First-principles data

Experimentally, unstrained VSe (P63/mmc) has a volume of 16.59 Å³/atom (diffraction). At the PET-OMat-S (machine-learned potential) level, VSe (space group P6₃/mmc) (biaxial ε_∥ = +2%, (0001) plane) (remark: not the ground state) shows an average volume per atom of 18 A^3/atom. At the PBEsol level, Na₂LaRuO₆ (space group Fm-3m) shows a calculated electronic band gap of 0.0 eV. At the rev-vdW-DF2 level, TaMo₃S₂Se₄Te₂ (space group P3m1) shows a calculated density of 7.264 g/cc, an average nearest-neighbor distance ⟨d_NN⟩ of 2.584 angstrom, an a-axis length of 3.310 angstrom, a c-axis length of 26.60 angstrom and an average nearest-neighbor distance at the 6-coordinate Ta site of 2.809 angstrom. Measurements on MnPd2Ga (L21, Fm-3m) find a formation enthalpy of -218 kJ/mol. According to LDA, MnPd₂Ga (space group I4/mmm) has a formation energy of -0.4 eV/atom. At the PET-MAD-S 1.6 (machine-learned potential) level, In₅P₂As₃ (space group I-4m2) shows an average volume per atom of 27 A^3/atom. At the PET-OMat-S (machine-learned potential) level, Fe2PtMn3Ni2 (space group R3m) (remark: without LO-TO splitting) shows a highest Γ-point phonon frequency of 268 cm⁻¹. According to vdW-DF2, La₃TiO₄Cl₅ (space group Pnma) has a calculated electronic band gap of 3.5 eV. According to HSE06, BeHg3Se3Te (space group Amm2) has an effective mass of electrons of 0.06 m_e. At the HSEsol level, Hf₃TiTa₄Si₄ (space group Amm2) shows a calculated electronic band gap of 0.0 eV. According to HSE06, Mg₂ScN (space group R-3m) has a formation energy of -0.3 eV/atom. At the r²SCAN+D3(BJ) level, NbMo₂S₃Se₃ (space group Cm) shows an average nearest-neighbor distance at the 6-coordinate Nb site of 2.476 angstrom. At the OFR2 level, Pd₈Mn (space group I4/mmm) (spins antiparallel between neighbouring (101) planes) shows a near-Fermi-level density of states (DOS, window half-width ≈ 0.4 eV) of 1.230 states/eV per atom and a maximum local spin moment of 3.941 μ_B.